Crystal	Space group	Case	Theory	Remark	Result	measured
monoclinic Fe4PtNi3	C2/m	-	SevenNet-0 (machine-learned potential)	-	wavenumber of the lowest-lying optical phonon at the Brillouin zone centre (negative if imaginary) 79.66 cm⁻¹	-
VBr2I	Ama2	spins up-up-down-down	LDA	-	maximum atom-resolved spin moment 1.625 μ_B; E − E(FM start) 14.98 meV per V atom	-
rhombohedral Sc5SeS4	R-3m	-	HSE06	-	cell volume per atom 18.0 Å3/atom	-
SiSn	P3m1	-	HSE06	-	cell volume per atom 27.0 Å3/atom	-
KLaBr4	P4/mmm	-	HSE06+BSE	doubtful	binding energy of the first direct exciton 0.939 eV; refractive index at 589 nm including excitonic effects 2.052	-
trigonal Cd2SnO3	P-3m1	-	MACE-MPA-0 (machine-learned potential)	-	cell volume per atom 14.7 Å3/atom	-
Mn3Ge	Pm-3m	-1.5% uniaxial strain along [001]	r2SCAN	doubtful	cell volume per atom 13.5 Å3/atom	-
cubic MgTaCu4	F-43m	-	HSE06	-	mean density of states in a window of roughly ±0.2 eV centred on EF 0.456 states/eV per atom	-
MnCo4Ni4	I4/mmm	-	WC	-	mean density of states in a window of roughly ±0.2 eV centred on EF 1.175 states/eV per atom; spin polarisation in the vicinity of the Fermi level -56.15 %; maximum atom-resolved spin moment 2.922 μ_B	-
orthorhombic Mn2W3Sn	Cmmm	-	PBEsol	-	net magnetization 0.31 μ_B/atom	-
tetragonal MnFe2Si	P42/mmc	-	r2SCAN	-	net magnetization 0.76 μ_B/atom	MnFe2Si (Fm-3m): saturation moment per atom 0.65 μB (magnetization)
monoclinic Ga5NPAs3	Cm	pressure: 8 GPa	HSE06	-	distance from nitrogen to the furthest atom in its first coordination sphere 2.085 Å; (V − V0)/V0 -7.467 %	-
orthorhombic Ir3Fe3Cu2	Cmmm	-	PBEsol+DMFT	-	maximum dynamically screened moment of a d shell in the paramagnetic state 2.352 μ_B; maximum equal-time d-shell moment 2.634 μ_B	-
triclinic C4H4TlI3N2	P-1	pressure: 2 GPa	HSEsol	-	theoretical smallest valence-to-conduction band gap at the same k-point 2.483 eV	-
NaCl-type ZnSe	-	-	rev-vdW-DF2	-	cell volume per atom 19.0 Å3/atom	ZnSe (F-43m): volume 22.76 Å³/atom (diffraction)
orthorhombic ZnAl2O4	Cmcm	-	rigid-ion Morse (force field)	without LO-TO splitting	maximum zone-center phonon frequency (no LO-TO splitting) 867 cm⁻¹	ZnAl2O4 (Fd-3m): highest zone-centre phonon 758 cm⁻¹ (single crystal, Raman)
tetragonal BaYFeNiO5	P4mm	-	N12-SX	doubtful	net magnetization 0.33 μ_B/atom	-
BaYGe2	Cmcm	-	r2SCAN	-	mean density of states in a window of roughly ±0.2 eV centred on EF 0.690 states/eV per atom	-
rhombohedral Hf2MnCo3	R-3m	-	PBEsol	-	unit cell dimension a 4.878 Å; lattice constant c 11.51 Å; calculated density 12.37 g cm⁻³; mean nearest-neighbor separation 2.509 Å; shortest Hf–neighbor distance in the first coordination shell 2.767 Å; distance from hafnium to the furthest atom in its first coordination sphere 2.965 Å	-
orthorhombic MnCoSi	Pnma	uniaxial [010] strain of -2%	r2SCAN	-	distance from silicon to the furthest atom in its first coordination sphere 2.562 Å; ⟨ε⊥⟩ 0.561 %	-
PbGeSi3	C2/m	on the lattice of SnGeSi3	LDA	-	mean density of states in a window of roughly ±0.2 eV centred on EF 0.052 states/eV per atom	-
monoclinic Au4Ag2Cd3	C2/m	-1.6% biaxial strain parallel to (010)	HSE12s	doubtful: the k-mesh, or the interpolation on it, may be too coarse	ΔE vs. the undeformed cell 5.186 meV atom⁻¹; direction-averaged in-plane stress σip (positive for tension) -2.974 GPa	-
rhombohedral Li5HF4	R-3m	+3% biaxial strain parallel to (0001)	LDA	-	theoretical smallest valence-to-conduction band gap at the same k-point 5.409 eV	-
K2Ga2As3	P21/c	+2.25% uniaxial strain along [100], other dimensions held	LDA	-	theoretical smallest valence-to-conduction band gap at the same k-point 0.774 eV	-
hexagonal Na3Ba3As2Bi	P-62m	pressure: 4.5 GPa	HSE06	-	unit cell dimension a 7.904 Å; lattice constant c 4.758 Å; calculated density 5.417 g cm⁻³; mean nearest-neighbor separation 3.131 Å; shortest Bi–neighbor distance in the first coordination shell 3.096 Å; distance from bismuth to the furthest atom in its first coordination sphere 3.440 Å	-
rhombohedral TiWCo9Cu	R3m	-	PBEsol	-	wavenumber of the lowest-lying optical phonon at the Brillouin zone centre (negative if imaginary) 110.7 cm⁻¹	-
monoclinic Na2YLaTe4	P2/m	-	vdW-DF-C09	-	theoretical band gap Eg 1.22 eV	-
monoclinic CuNiO2	C2/m	↑↑↓	r2SCAN	-	net magnetization 0.09 μ_B/atom	-
hexagonal Mn6ZnGe	P-6m2	-	r2SCAN	-	net magnetization 2.77 μ_B/atom	-
tetragonal Ca5Au4Mg	P4/mmm	under uniaxial strain of +2.4% in the [001] direction, other dimensions fixed	SOGGA	-	mean density of states in a window of roughly ±0.2 eV centred on EF 0.679 states/eV per atom; ΔE vs. the undeformed cell 2.187 meV atom⁻¹; longitudinal stress in uniaxial tension (+) or compression (−) 1.212 GPa	-
orthorhombic RbScGaF7	Imma	-	r2SCAN	-	median ħω of optical transitions 14.04 eV; configurational energy (Amm2 ordering taken as zero) -10.44 meV atom⁻¹	-
ScAsRu2O6	C2/m	-	PBEsol	-	mean density of states in a window of roughly ±0.2 eV centred on EF 0.564 states/eV per atom	-